| crystal | space group | system | functional | remark | atomic volume [Å³ per atom] | observed |
|---|---|---|---|---|---|---|
| AuAgPb₃ | C2, #5 | -4.5% axial strain in the [001] direction | DFT (r2SCAN) | - | 26.5 | - |
| Bi3Sb3Se4S2 | P3m1 | - | rev-vdW-DF2 | - | 28.0 | - |
| ZrSiO4 | I-4m2 | - | rigid-ion Morse (force field) | doubtful: it relaxed to a cell whose proportions differ from the given one's by over 8% | 11.7 | ZrSiO4 (I41/amd): volume 10.90 Å³/atom (diffraction) |
| ordered Mg₀.₇₅Zn₀.₂₅O | Pm3̄m, #221 | - | PET-OMat-S+D3(BJ) (machine-learned potential) | - | 9.5 | - |
| ordered Hf₀.₅Ti₀.₅S₂ | P4̄m2, #115 | - | DFT-PBE | - | 19.5 | - |
| AuInSe₂ | P3m1, #156 | - | DFT-PBE | - | 30.0 | - |
| AlB₅N₆ | P6̄m2, #187 | - | PBE+D3(BJ) | - | 10.2 | - |
| galena (PbS) | Fm-3m | - | DFT-PBEsol | - | 25.7 | volume 25.86 Å³/atom (120 K, diffraction) |
| ordered In₀.₇₅Al₀.₂₅N | Pc, #7 | (001) biaxial strain, ε = +2% | DFT (r2SCAN) | - | 14.5 | - |
| MnCoAl₂ | P4/mmm, #123 | (110) biaxial strain, ε = -2.4% | DFT-PBEsol | - | 11.5 | - |
| ZrRe₂O₈ | P3̄m1, #164 | - | PBE+D3(BJ) | - | 16.7 | - |
| zirconium carbosulfide MAX phase | - | (112̄0) biaxial strain, ε = +1.2% | DFT-PBEsol | - | 15.3 | unstrained Zr2CS (P63/mmc): volume 15.12 Å³/atom (diffraction) |
| ScGaAlN₃ | Imm2, #44 | - | PET-MAD-S 1.6 (machine-learned potential) | - | 9.7 | - |
| cubic germanium telluride | - | - | DFT-PBE | - | 27.2 | volume 27.16 Å³/atom (diffraction) |
| NaWO₂ | R3̄m, #166 | - | DFT-PBEsol | - | 10.3 | - |
| Sr3Mo2O9 | R-3c | at 3 GPa | DFT (LDA) | - | 12.1 | - |
| ordered Sn₀.₅Ge₀.₅ | P6₃/mmc, #194 | - | DFT-PBEsol | - | 23.7 | - |
| InBP₂ | P4̄m2, #115 | - | DFT (r2SCAN) | - | 17.9 | - |
| CuGa5Se8 | P-42m | -3.6% uniaxial strain along [110] | PET-MAD-S 1.6 (machine-learned potential) | - | 23.5 | - |
| ordered Hf₀.₅Zr₀.₅O₂ | Pmmn, #59 | - | SevenNet-0 (machine-learned potential) | - | 11.5 | - |
| Ga₃N₂P | P3m1, #156 | (0001) biaxial strain, ε = -1% | DFT-PBEsol | - | 13.7 | - |
| LaHg₂ | P6/mmm, #191 | - | DFT-PBEsol | - | 25.3 | volume 25.83 Å³/atom (diffraction) |
| MgCdZnO₃ | P3m1, #156 | +1.5% axial strain in the [0001] direction | revPBE+D3 | - | 13.8 | - |
| 4H-germanium | - | P = 1.5 GPa | GFN1-xTB (tight binding) | - | 23.9 | Ge (Fd-3m) at ambient pressure: volume 22.63 Å³/atom (diffraction) |